Calculated properties

Q: What does r²SCAN give for SrFeCoGe2 (strontium iron cobalt germanide) in I-4m2?
A: The formation energy is -0.3 eV atom⁻¹.

Task: estimate the r²SCAN result for Be2(BO3)Cl in R-3c.
Answer: formation energy -2.6 eV atom⁻¹

Q: What does r²SCAN+rVV10 give for Rb3AcBr6 in P21/c?
A: The formation energy is -2.1 eV atom⁻¹.

Task: estimate the r²SCAN result for Co2ZnB (cobalt zinc boride) in C2/m.
Answer: formation energy -0.1 eV atom⁻¹

Task: estimate the r²SCAN result for the Y-Ta-Co compound YTaCo2 in P4/mmm.
Answer: formation energy -0.1 eV atom⁻¹

Q: What does r²SCAN give for the Ca-Mg-Sn compound CaMgSn in P21/m?
A: The formation energy is -0.6 eV atom⁻¹.

Q: What does r²SCAN give for V3AlC in Cmcm?
A: The formation energy is -0.4 eV atom⁻¹.

Q: What does r²SCAN give for Rb3Mg2SnF9 in P-3m1?
A: The formation energy is -3.2 eV atom⁻¹.

Q: What does r²SCAN give for CuCrZrS4 (copper chromium zirconium sulfide) in P2/m?
A: The formation energy is -1.2 eV atom⁻¹.

Task: estimate the r²SCAN result for Nb3CoAl3Ge2 (niobium cobalt aluminum germanide) in P-62m.
Answer: formation energy -0.4 eV atom⁻¹

Q: What does r²SCAN+rVV10 give for K2GaSb2 in Pnma?
A: The formation energy is -0.5 eV atom⁻¹.

In experiments on NiPt (P4/mmm), the formation enthalpy is -19 kJ/mol (298 K, calorimetry).
Q: What does r²SCAN give for the Ni-Pt compound NiPt in P2/m?
A: The formation energy is -0.1 eV atom⁻¹.

Q: What does r²SCAN give for NbGaSi in Cmcm?
A: The formation energy is -0.5 eV atom⁻¹.

Task: estimate the r²SCAN result for the La-Ir-Pt-Zn compound La3Ir2PtZn3 in P-62m.
Answer: formation energy -0.8 eV atom⁻¹

Q: What does r²SCAN+rVV10 give for Tl2BaPuBr8 (thallium barium plutonium bromide) in P2/m?
A: The formation energy is -1.6 eV atom⁻¹.

Q: What does r²SCAN+rVV10 give for C12H9Cl3N2Sn in P-1?
A: The formation energy is -0.1 eV atom⁻¹.

Q: What does r²SCAN give for NaBaTbWO6 in F-43m?
A: The formation energy is -2.9 eV atom⁻¹.

Task: estimate the r²SCAN result for Ba2AgGe2Si in Fmmm.
Answer: formation energy -0.6 eV atom⁻¹

Task: estimate the r²SCAN result for RhPt3Ge2 (rhodium platinum germanide) in Pmc21.
Answer: formation energy -0.4 eV atom⁻¹

Q: What does r²SCAN+rVV10 give for C8H10FeO4 in P-1?
A: The formation energy is -0.5 eV atom⁻¹.

Q: What does r²SCAN give for the Ca-La-Sn compound CaLa2Sn in P4/mmm?
A: The formation energy is -0.5 eV atom⁻¹.

Q: What does r²SCAN give for the Zr-Rh-Pt compound ZrRh2Pt8 in C2/m?
A: The formation energy is -0.4 eV atom⁻¹.

Q: What does r²SCAN+rVV10 give for C10H13ClN4O3 in P-1?
A: The formation energy is -0.3 eV atom⁻¹.

Q: What does r²SCAN give for ZrZnAl4 in Cmmm?
A: The formation energy is -0.3 eV atom⁻¹.

Q: What does r²SCAN give for the Y-Sc-Mg compound YSc2Mg6 in P6/mmm?
A: The formation energy is 0.0 eV atom⁻¹.

Task: estimate the r²SCAN+rVV10 result for Ca3Ag2Br8 (calcium silver bromide) in C2/m.
Answer: formation energy -1.7 eV atom⁻¹

Q: What does r²SCAN give for TlYSi2O6 in C2/c?
A: The formation energy is -2.9 eV atom⁻¹.

Q: What does r²SCAN give for the Zr-Ni-Al compound Zr2Ni9Al in P4/mmm?
A: The formation energy is -0.4 eV atom⁻¹.

Task: estimate the r²SCAN result for the Ti-V-W compound TiVW14 in Cmmm.
Answer: formation energy 0.0 eV atom⁻¹

Q: What does r²SCAN give for V3Co5 in Cmmm?
A: The formation energy is 0.0 eV atom⁻¹.

Q: What does r²SCAN+rVV10 give for TbInSnCl6 (terbium indium tin chloride) in P312?
A: The formation energy is -1.8 eV atom⁻¹.

Task: estimate the r²SCAN result for the Ti-W compound Ti2W7 in P-3m1.
Answer: formation energy -0.1 eV atom⁻¹